Computed values

crystal  space group  system  experiment  functional  remark  ω_max(Γ) [cm⁻¹]
MgZn4O5  #12  -1.5% (001) biaxial strain  -  DFT-PBEsol  without LO-TO splitting  512
Ni2CdZnO4  Cm  -  -  MACE-MPA-0 (machine-learned potential)  not the ground state; doubtful: it relaxed to a cell whose proportions differ from the given one's by over 8%; without LO-TO splitting  539
AgCu5Al2  #166  -  -  EAM (force field)  without LO-TO splitting  261
orthorhombic BaBr2  #62  -  -  PET-OMat-S+D3(BJ) (machine-learned potential)  without LO-TO splitting  133
HfZr5N6  #12  -  -  DFT-PBEsol  without LO-TO splitting  521
Hg2SSe  #156  -  -  DFT (r2SCAN)  without LO-TO splitting  267
cubic diamond (C)  -  -  highest zone-centre phonon = 1332 cm⁻¹ (diamond, single crystal, Raman)  DFT-PBE  without LO-TO splitting  1301
BaAg2O2  #164  -  -  SevenNet-0 (machine-learned potential)  doubtful: it relaxed to a cell whose proportions differ from the given one's by over 8%; without LO-TO splitting  308
InBN2  #115  -  -  PBE+D3(BJ)  without LO-TO splitting  882
Ta6AlSb  Pm-3  -  -  PET-OMAD-S (machine-learned potential)  without LO-TO splitting  274
NaLiHgTe2  P-4m2  -  -  DFT-PBEsol  without LO-TO splitting  272
BN  #187  +2% (0001) biaxial strain  unstrained BN (hexagonal layered (h-BN), P63/mmc): highest zone-centre phonon = 1365 cm⁻¹ (powder, Raman spectroscopy)  DFT (LDA)  without LO-TO splitting  1289
wurtzite BP  -  +1.5% uniaxial strain parallel to [11-20]  unstrained BP (zinc blende, F-43m): highest zone-centre phonon = 794 cm⁻¹ (300 K, Raman scattering)  DFT-PBE  without LO-TO splitting  791
D022 VAl3  -  (001) biaxial strain, ε_∥ = +3.6%, ε_⊥ = 0  -  PET-MAD-S 1.6 (machine-learned potential)  without LO-TO splitting  344
InTe  -  sheet, +2% biaxial strain in its plane  -  DFT-PBE  without LO-TO splitting  189
TaWMo3Cu  #160  -  -  EAM (force field)  without LO-TO splitting  360
TiGe3  #223  -  -  PET-OMat-S (machine-learned potential)  without LO-TO splitting  246
InGaSeTe  #187  -  -  PBE+D3(BJ)  without LO-TO splitting  288
fluorite-type CoSi2  Fm-3m  at 3 GPa  -  DFT (r2SCAN)  without LO-TO splitting  358
Al3PAsSb  #156  +1% uniaxial strain parallel to [11-20]  -  DFT-PBE  without LO-TO splitting  415
LiNa2CuTe2  #187  -  -  DFT-PBEsol  without LO-TO splitting  435
SiTe2  #164  -  -  vdW-DF-C09  without LO-TO splitting  301
BiSbSe3  -  ultrathin sheet  -  DFT (LDA)  without LO-TO splitting  211
BaGa2H2  #164  +3% uniaxial strain parallel to [0001]  -  PET-MAD-S 1.6 (machine-learned potential)  without LO-TO splitting  1459
Cd2AsBr  #156  -  -  DFT-PBE  without LO-TO splitting  197
La2YLuO6  #14  -  -  MACE-MPA-0 (machine-learned potential)  without LO-TO splitting  590
HfTiSO  #156  -  -  SevenNet-0 (machine-learned potential)  without LO-TO splitting  387
MoTe2  -  ultrathin sheet, under an in-plane biaxial strain of +1%  -  DFT (LDA)  without LO-TO splitting  298
CaMgPBr  #160  -  -  MACE-MPA-0+D3(BJ) (machine-learned potential)  without LO-TO splitting  322
EuZn2CSe  #156  -  -  MACE-MPA-0 (machine-learned potential)  without LO-TO splitting  437
Cs2FBr  P4/mmm  -  -  PET-MAD-S 1.6 (machine-learned potential)  without LO-TO splitting  119
elpasolite Cs2NaInCl6  -  -  highest zone-centre phonon = 294.6 cm⁻¹ (single crystal, Raman spectroscopy)  DFT-PBEsol  without LO-TO splitting  286